First-principles data

formula & symmetry & case & functional & remark & result & measured \\
\hline
cubic double perovskite Ba$_{2}$CaMoO$_{6}$ & - & - & a calculation of effective masses (r2SCAN on HSE06's structure, without spin-orbit coupling) & - & mean hole mass 2.52 mₑ; density-of-states mass of the electrons 2.22 mₑ; electron mass in the lightest direction 0.93 mₑ; electron mass in the heaviest direction 0.93 mₑ; electrons' distance to the next band at their edge 1.12 eV; density-of-states mass of the holes 8.07 mₑ & - \\
Al$_{2}$O$_{2}$(C$_{4}$O$_{4}$) & C2/m, monoclinic & - & r2SCAN+rVV10 & - & lowest optical vibration 146 cm⁻¹; highest vibration at Γ, with the longitudinal shift 1833 cm⁻¹; total width of the hyperbolic ranges 443 cm⁻¹; lowest polar vibration 340 cm⁻¹ & - \\
Mg3Ti2B10 & P6/mmm & - & r²SCAN & - & resistivity at 300 K 9 μΩ cm & - \\
1T-hafnium(IV) sulfide & P-3m1, trigonal & - & derived from perturbation theory for the dielectric response (r2SCAN) & - & largest principal refractive index 2.97; largest principal Born charge of Hf 6.50 e & - \\
zinc thioindate & R3m, rhombohedral & - & a calculation of effective masses (r2SCAN on HSE06+D3's structure, without spin-orbit coupling) & or more & hole mass in the heaviest direction 50 mₑ & - \\
PbZnTe$_{2}$ (lead zinc telluride) & R3m, rhombohedral & - & r2SCAN+rVV10 & - & energy of formation -0.4 eV per atom & - \\
AcCuO3 & Pm-3m & - & PBEsol with the coupling to phonons & - & Sommerfeld coefficient γ 3.60 mJ/(mol K²) & - \\
NbMoB$_{3}$ (niobium molybdenum boride) & Cmcm, orthorhombic & - & r²SCAN & - & energy of formation -0.7 eV per atom & - \\
YbMg4S5 & R-3m & - & r²SCAN & - & density 3.86 g/cm³; energy above competing phases 30 meV/atom; cohesive energy 4.17 eV/atom & - \\
AISe & R-3m, rhombohedral & - & HSE06 & - & computed band gap 0.1 eV & AgInSe2 (chalcopyrite, I-42d): band gap = 1.23 eV (200 K, optical absorption) \\
Na$_{3}$TcO$_{2}$N$_{2}$ & C2, monoclinic & - & r2SCAN+rVV10 & - & volume 16 Å³ per atom & - \\
LiBeSi$_{2}$P & P3m1, trigonal & - & r²SCAN & - & density 2.25 g/cm³; energy above competing phases 122 meV/atom; cohesive energy 3.90 eV/atom & - \\
Sr-Pb compound SrPb$_{2}$ & Imma, orthorhombic & - & r²SCAN & - & energy of formation -0.5 eV per atom & - \\
SrIrSi (strontium iridium silicide) & P4/nmm, tetragonal & - & r²SCAN & - & net moment 0.0 μB per atom & - \\
Cs9Mo6Re5O40 & P1 & - & HSE06, on the structure from r2SCAN, of the electrons alone, at long wavelengths & - & refractive index in HSE06 1.628; birefringence in HSE06 0.054 & - \\
NaCuTe (sodium copper telluride) & P2$_{1}$/m, monoclinic & - & r2SCAN+rVV10 & - & energy of formation -0.6 eV per atom & - \\
KTaWN4 & I-4 & temperature: 300, bands: hse06, carriers: holes, doping: 19 & derived from HSE06 and from r2SCAN's bands fitted to HSE06's (with spin-orbit coupling) & - & computed band gap with spin-orbit coupling 2.65 eV & - \\
Y$_{2}$WRuB$_{4}$ (yttrium tungsten ruthenium boride) & P2$_{1}$/m, monoclinic & - & r²SCAN & - & volume 13 Å³ per atom & - \\
SrMgSi$_{3}$ (strontium magnesium silicide) & I4mm, tetragonal & - & PBEsol & - & volume 21 Å³ per atom & - \\
Rh-Ga-Al compound RhGa$_{2}$Al & P4$_{2}$/mnm, tetragonal & - & r²SCAN & - & density 6.54 g/cm³; energy above competing phases 121 meV/atom; cohesive energy 4.14 eV/atom; states at Fermi level 0.14 per eV per atom & - \\
Ba$_{2}$Al$_{2}$GeSi & P-6m2, hexagonal & - & r2SCAN+rVV10 & - & density 4.28 g/cm³; energy above competing phases -3 meV/atom; cohesive energy 4.01 eV/atom; states at Fermi level 0.45 per eV per atom & - \\
KScO2 & R-3m & - & HSE06 & - & computed least direct gap 5.90 eV; density 3.52 g/cm³; energy above competing phases -94 meV/atom & density = 3.46 g/cm³ (α-NaFeO2 type, powder) \\
Th$_{2}$N$_{2}$Se & P-3m1, trigonal & temperature: 300 & r²SCAN & - & lattice thermal conductivity in its best direction at 300 K by the Boltzmann equation in r2SCAN 19.05 W/(m K); lattice thermal conductivity in its worst direction at 300 K by the Boltzmann equation in r2SCAN 7.95 W/(m K); ratio of the best direction's lattice thermal conductivity to the worst's at 300 K by the Boltzmann equation in r2SCAN 2.40; mean lattice thermal conductivity with one isotope of each element at 300 K by the Boltzmann equation in r2SCAN 15.66 W/(m K); mean width of the phonons, as a share of their frequency, at 300 K by the Boltzmann equation in r2SCAN 0.7 %; share of the lattice thermal conductivity that is tunnelling between modes at 300 K by the Boltzmann equation in r2SCAN 0.0 % & - \\
Sr$_{5}$Mg$_{6}$Hg$_{4}$P$_{10}$ (strontium magnesium mercury phosphide) & C2/m, monoclinic & - & r²SCAN & - & energy of formation -0.9 eV per atom & - \\
LuIr$_{2}$BeB (lutetium iridium beryllium boride) & I4mm, tetragonal & element: Ir & r2SCAN, harmonic & - & lowest optical phonon at Γ (negative if imaginary) by r2SCAN 100 cm⁻¹; highest phonon at Γ without the LO shift by r2SCAN 553 cm⁻¹; lowest phonon among the waves that double the cell (negative if imaginary) by r2SCAN 60 cm⁻¹; most imaginary phonon (negative, or 0 if there is none) by r2SCAN 0 cm⁻¹; top of the phonon spectrum by r2SCAN 583 cm⁻¹; mean phonon frequency by r2SCAN 273 cm⁻¹ & - \\
HgInAlTe$_{4}$ (mercury indium aluminum telluride) & I-4, tetragonal & - & r²SCAN & - & energy of formation -0.4 eV per atom & - \\
Li$_{2}$HfN$_{2}$ (lithium hafnium nitride) & P-3m1, trigonal & - & r²SCAN & - & net moment 0.0 μB per atom & - \\
delafossite copper scandium oxide & R-3m, rhombohedral & temperature: 300 & Boltzmann equation in PET-MAD, on a structure that the potential relaxed and DFT didn't & - & share of the lattice thermal conductivity that is tunnelling between modes at 300 K by the Boltzmann equation in a learned potential 1 %; share of the heat-carrying phonons' scattering that is by four-phonon collisions at 300 K by the Boltzmann equation in a learned potential 13 %; free path beyond which half of the heat is carried at 300 K by the Boltzmann equation in a learned potential 74.8 nm & - \\
palladium monosulfide & P4$_{2}$/mmc, tetragonal & - & HSE06 & - & computed least direct gap 1.06 eV & PdS (P42/m): band gap = 1.6 eV (approximate, n-type) \\
NaBeBN$_{2}$ & Ima2, orthorhombic & - & r²SCAN & - & density 2.31 g/cm³; energy above competing phases 41 meV/atom; cohesive energy 5.12 eV/atom & - \\
Li$_{3}$H$_{2}$F & Immm, orthorhombic & - & r2SCAN+rVV10 & - & energy of formation -1.4 eV per atom & - \\
Pt-Al compound Pt$_{2}$Al$_{3}$ & P-3m1, trigonal & - & r²SCAN & - & net moment 0.0 μB per atom & - \\